When FeBi2SnO6 (0 1 0) in P21/c (film thickness 12.0 Å) is calculated with DFT-HSE06, the calculated band gap is 2.83 eV.
When Nb2ZnAl3 in P63/mmc is calculated with PET-MAD-S 1.6 (machine-learned potential), the elastic constant C44 is 92.51 GPa, the Poisson's ratio (Hill average) is 0.215, the longitudinal speed of sound in a polycrystal is 6.756 km/s, the transverse speed of sound in a polycrystal is 4.072 km/s and the elastic Debye temperature is 538.7 K.
When ScAuGa in Pnma is calculated with DFT-r2SCAN, the density is 9.410 g/cm³, the mean distance to the nearest neighbour is 2.674 Å, the lattice constant a is 6.674 Å, the lattice constant b is 4.353 Å, the lattice constant c is 7.571 Å and the mean distance from Au to its 10 nearest neighbours is 2.865 Å. As measured, it has a = 6.594, b = 4.364, c = 7.563 Å (Guinier powder XRD, on the paper's own axes).
When MoNiCu2 (1 1 0) in P4mm (film thickness 9.1 Å) is calculated with DFT (LDA), the density of states within about 0.2 eV of the Fermi level is 0.811 states/eV per atom.